Computed values

Task: estimate the r²SCAN+D4 result for a (10-10)-oriented surface of trigonal MgSr2H6 (P-3m1) (t_film = 18.7 Å) (remark: doubtful: it includes the strain energy of another functional's geometry).
Answer: surface energy σ 0.84 J m-2

Task: estimate the DFT (PBEsol) result for a (110)-oriented surface of body-centered cubic tungsten (t_film = 17.9 Å).
Answer: electronic density of states near the Fermi level (within about 0.2 eV) 0.601 states/eV per atom

Task: estimate the DFT-LDA result for a (100)-oriented slab of MoWGe2Si2 (about 8 Å thick, orientation given in the ordered crystal's axes, with hafnium in place of the outermost germanium).
Answer: work function φ 3.08 eV

Task: estimate the PBE0@PBE result for a (110)-oriented surface of monoclinic LiPS3 (C2/m) (t_film = 5.6 Å).
Answer: calculated energy band gap 3.98 eV

Task: estimate the DFT (PBEsol) result for La2Pd2Cd (P4/mbm).
Answer: formation enthalpy -0.73 eV/atom

In experiments on SnO (P4/nmm), the volume is 17.48 Å³/atom (diffraction).
Q: What does DFT-LDA give for alpha-tin monoxide?
A: The mean atomic volume is 16.7 A^3/atom.

Task: estimate the AM05+U result for substitutional Ce on the La site (Ce_La) in hexagonal lanthana (1-in-12 replacement).
Answer: total spin moment m_s of the cell 1 μ_B and largest local magnetic moment (spin contribution) 0.980 μ_B

Q: What does PW91 give for a (110)-oriented surface of xenotime-type scandium phosphate (t_film = 9.4 Å)?
A: The ionisation energy is 7.90 eV.

Task: estimate the r2SCAN meta-GGA result for a neutral Cl-on-Ga antisite in a sheet of TiGaCl6 (32-atom cell) (remark: doubtful: the cell isn't fully relaxed).
Answer: total spin moment m_s of the cell 1.845 μ_B and largest local magnetic moment (spin contribution) 0.720 μ_B

Q: What does PET-MAD-S 1.6+D3(BJ) (machine-learned potential) give for YScN2 (P4/nmm)?
A: The incompressibility is 161 GPa.

Task: estimate the r2SCAN meta-GGA result for a (110)-oriented surface of tetragonal Rb2ClBr (P4/mmm) (t_film = 5.8 Å).
Answer: CBM depth below vacuum 1.01 eV

Measurements on AgMg (beta', Pm-3m) find a density of 6.07 g/cm³ (single crystal, 200 K).
Q: What does DFT (PBEsol) give for rhombohedral AgMg (R-3m)?
A: The lattice parameter a is 3.013 Å, the unit cell dimension c is 13.80 Å, the density ρ is 6.066 g/cc, the mean nearest-neighbour (NN) spacing is 2.884 Å and the minimum nearest-neighbour distance is 2.884 Å.

Q: What does PBE+D4 give for a (10-10)-oriented slab of ZnO (zinc oxide) (thickness ≈ 8 Å, Se substituted for the outermost O) (remark: doubtful)?
A: The electronic density of states near the Fermi level (within about 0.2 eV) is 0.141 states/eV per atom.

Q: What does HSE06 hybrid DFT give for a (110)-oriented surface of cubic Au2RbK (Fm-3m) (t_film = 8.7 Å)?
A: The ionisation energy is 3.68 eV.

Task: estimate the DFT (PBEsol) result for tetragonal InNiAg (I4mm).
Answer: lattice parameter a 3.156 Å, unit cell dimension c 9.458 Å, density ρ 9.919 g/cc, mean nearest-neighbour (NN) spacing 2.653 Å and minimum nearest-neighbour distance 2.628 Å

Q: What does DFT (PBE) give for hcp Li (P63/mmc)?
A: The c-axis resistivity–mean free path product is 9.506 10⁻¹⁶ Ω m².

Measurements on Bi2Se3 (tetradymite-type, 2 quintuple layers, R-3m) find an optical gap of 0.8 eV (few layers, film, 2 layers, optical absorption).
Q: What does HSE06 hybrid DFT give for a sheet of rhombohedral Bi2Se3 (R-3m) (2 layers)?
A: The calculated smallest direct gap is 0.942 eV.

Task: estimate the r²SCAN+D3(BJ)-ATM result for an isolated sheet of tetragonal CdTeMoO6 (P-421m) (1L).
Answer: hole effective mass m_h* harmonically averaged over directions 3.571 mₑ

Q: What does rev-vdW-DF2 give for a (110)-oriented surface of tetragonal NbHf4C5 (I4/mmm) (t_film = 4.6 Å) (remark: doubtful: it includes the strain energy of another functional's geometry)?
A: The surface energy σ is 2.18 J m-2.

Task: estimate the PBE+D3 result for a (11-20)-oriented surface of trigonal GaInAsSb (P3m1) (t_film = 4.3 Å).
Answer: ionisation energy 5.18 eV

Q: What does r2SCAN meta-GGA give for the (10-10) surface of Sc2AlN3 (P-3m1) (10.8 Å film)?
A: The calculated energy band gap is 1.16 eV.

Q: What does DFT (PBE) give for monoclinic GeSi3O8 (C2/m)?
A: The lattice parameter a is 8.575 Å, the lattice constant b is 5.499 Å and the unit cell dimension c is 4.299 Å.

Q: What does DFT (PBEsol) give for Ge substituting for Al (site 3 of 3) in Mg2GaAl3O8 (P1) (1 in 6) (remark: doubtful: it relaxed to a cell whose proportions differ from the given one's by over 8%)?
A: The total spin moment m_s of the cell is 0.124 μ_B and the largest local magnetic moment (spin contribution) is 0.040 μ_B.

Q: What does PBE+D3 give for a (110)-oriented surface of β-AgLi (Pm-3m) (t_film = 8.8 Å) (remark: doubtful)?
A: The electronic density of states near the Fermi level (within about 0.2 eV) is 0.312 states/eV per atom.